HfPt3Se8, two-dimensional (2D) nanosheet, +2.4% biaxial strain in its plane | PBEsol | electron affinity: 4.74 eV
trigonal GeSi3O8 (P3, No. 143), -1% biaxial strain in the (10-10) plane | PBE (remark: doubtful) | energy relative to the unstrained cell: 1.757 meV/atom
In3GaAs4 (P-43m) | SevenNet-0 (machine-learned potential) (remark: without LO-TO splitting) | top optical phonon: 200 cm⁻¹
nickel orthosilicate spinel, -1.2% biaxial strain in the (111) plane | PBEsol | largest spin moment on one atom: 1.556 μB | energy relative to the unstrained cell: 2.995 meV/atom | mean in-plane stress, positive in tension: -4.112 GPa [experiment: Ni2SiO4 (Pnma): ordered moment = 2.08 μB (for Ni, the larger of two sites' moments, at 2 K, by neutron diffraction, on a powder)]